DFT results

Crystal	Symmetry	System	Method	Remark	Result	lab value
NiCu	Pm3̄m	-	DFT-HSE06	-	average volume per atom 11.5 Å³/atom	-
CrIr5	Cmmm	-	DFT-HSE06	-	net magnetization 0.18 μB/atom	-
Na₃In₃SeS₅	P31m	at 2 GPa	DFT-HSE06	-	(V − V_0)/V_0 -3.675 %	-
CaCd₂PdPt	Cmcm	in the unit cell of CaMg₂PdPt	MVS	-	electronic density of states near the Fermi level (within about 0.2 eV) 0.337 states/eV per atom	-
ScNbO4	F-43m	-	DD-r2SCANH	-	calculated band gap 8.78 eV	ScNbO4 (monoclinic wolframite-type, P2/c): band gap 4.8 eV (powder, UV-vis diffuse reflectance)
ReIr5	Cmmm	-	HSEsol	-	calculated band gap 0.00 eV	-
W₂Ni₄Al₃Ge₃	I4/mmm	-	DFT-r2SCAN	-	formation energy -0.08 eV/atom	-
Si₇C	I4̄2m	at 2.5 GPa	GFN1-xTB (tight binding)	-	average volume per atom 18.3 Å³/atom	-
ScZrRuCo	P4mm	-1.2% biaxial strain in the (100) plane	DFT-r2SCAN	doubtful	average band velocity magnitude at E_F 3.543 10⁵ m/s	-
Ag₂Al₂Se₃S	C2	-	DFT (LDA)	-	average volume per atom 22.5 Å³/atom	-
Zn3Mg3Se5Te	P3m1	-	DFT-PBEsol	-	compression modulus 52 GPa	-
Ba₂Sn	I4/mmm	-	vdW-DF2	without LO-TO splitting	highest optical phonon frequency at Γ 82 cm⁻¹	-
Ti2TaW3	Cmmm	-	PET-OMAD-S (machine-learned potential)	-	G_H 36.55 GPa; Young's modulus (Voigt–Reuss–Hill average) 103.2 GPa; Voigt-Reuss-Hill Poisson ratio ν_VRH 0.412; longitudinal sound speed in the polycrystalline material 4.114 km/s; polycrystalline transverse sound velocity 1.591 km/s; Debye temperature from elastic constants 213.7 K	-
Sc₃CoAl₃Ge₂	P6̄2m	-	DFT-HSE06	-	formation energy -0.76 eV/atom	-
BaAl₂O₄	Ama2	-	r2SCAN+D4	-	static relative permittivity 9.5	-
Ta₃WCo₂	Fmm2	(001) in-plane biaxial strain of +1.5%	DFT-PBEsol	-	lowest optical-branch frequency at the BZ center (negative for an imaginary mode) 85.28 cm⁻¹	-
Cr3FeAl4	P4/mmm	-	LDA (VWN)	not the ground state	net magnetization 1.00 μB/atom	-
P2OSeS	P1	on the lattice of As2OSeS	DFT-r2SCAN	-	lowest optical-branch frequency at the BZ center (negative for an imaginary mode) 43.92 cm⁻¹	-
hexagonal Mn3Ge	P63/mmc	-0.75% uniaxial strain along [0001]	DFT-r2SCAN	-	lowest optical-branch frequency at the BZ center (negative for an imaginary mode) 113.8 cm⁻¹	-
Sc₂Al₂GeO₈	C2/m	-	DFT-PBEsol	-	polycrystalline transverse sound velocity 4.100 km/s; Debye temperature from elastic constants 623.0 K	-
Zn₃Sn₃Sb₅P	Cm	-	DFT-r2SCAN	-	formation energy -0.10 eV/atom	-
IrRh₂Zn	I4̄m2	-	SCAN+rVV10	-	average volume per atom 13.3 Å³/atom	-
MgLu₂O₄	Cmce	-	DD-PBE0	-	calculated band gap 6.12 eV	-
Y2SbSe	C2/m	-	DFT-HSE06	-	average volume per atom 26.8 Å³/atom	-